First-principles data

According to PBEsol+SOC, tetragonal AgMnSe2 (space group I-42d, No. 122) (remark: not the ground state) has a density of states within about 0.2 eV of the Fermi level of 0.900 states/eV per atom, a largest spin moment on one atom of 3.691 μB and a largest orbital moment on one atom, in size of 0.028 μB. At the PBEsol level, trigonal Ru3Si2 (space group P-3m1, No. 164) (remark: without LO-TO splitting) shows a top optical phonon of 375 cm-1. According to vdW-DF-cx, orthorhombic In5Sb3Se3 (space group Pmm2, No. 25) (remark: doubtful: it includes the strain energy of another functional's geometry) has an energy of formation of -0.18 eV/atom. According to PBEsol, rhombohedral B5N2As3 (space group R3m, No. 160) (at a pressure of 3 GPa) has a volume of 10.3 Å³/atom. According to r2SCAN, trigonal Ta2TiCo9 (space group P-3m1, No. 164) ((0001) biaxial strain, ε = +1.5%) (remark: without LO-TO splitting) has a top optical phonon of 290 cm-1. At the r2SCAN level, BaAgPO4 (space group I-4) shows a lowest optical phonon at the zone centre (negative if imaginary) of -50.18 cm⁻¹, a mean electronic relative permittivity of 2.709, a long-wavelength refractive index (mean over directions) of 1.646 and a birefringence (extraordinary less ordinary index) of -0.029. At the PBEsol level, rhombohedral Li4Ge4AsP3 (space group R3m, No. 160) shows a bulk modulus of 38 GPa. At the SCAN level, hexagonal Zr2AgZn6 (space group P6/mmm, No. 191) (remark: doubtful: it includes the strain energy of another functional's geometry) shows an energy of formation of -0.23 eV/atom. At the BLYP level, tetragonal SnGe (space group P4/nmm, No. 129) shows a volume of 26.2 Å³/atom. According to MACE-MPA-0 (machine-learned potential), hexagonal CaSiTeO6 (space group P-6c2, No. 188) has an energy of formation of -2.29 eV/atom. According to MACE-MPA-0 (machine-learned potential), Ni3In (space group Pm-3m) (-1% uniaxial strain along [110]) (remark: without LO-TO splitting) has a top optical phonon of 236 cm-1. At the PBEsol level, CoCuAl4 (space group R-3m) shows a phonon-limited resistivity at 300 K of 8.9 μΩ cm. According to r²SCAN+D3(BJ), rhombohedral WS2 (at a pressure of 0.5 GPa) (remark: without LO-TO splitting) has a top optical phonon of 439 cm-1. As measured, WS2 (P63/mmc) has a highest zone-centre phonon of 438 cm⁻¹ (at 300 K, by infrared reflectance, on a pressed pellet). According to r2SCAN, YAuIn (space group P-62m) (on the lattice of YPdIn) has a theoretical band gap of 0.00 eV. According to r2SCAN, Ge3Si (space group P3m1) (+2% biaxial strain in the (0001) plane) has a strain normal to the (0001) plane of -0.471 %. At the PET-OMAD-S (machine-learned potential) level, Al4N3As (space group R-3m) shows a lowest optical phonon at the zone centre (negative if imaginary) of 41.46 cm⁻¹.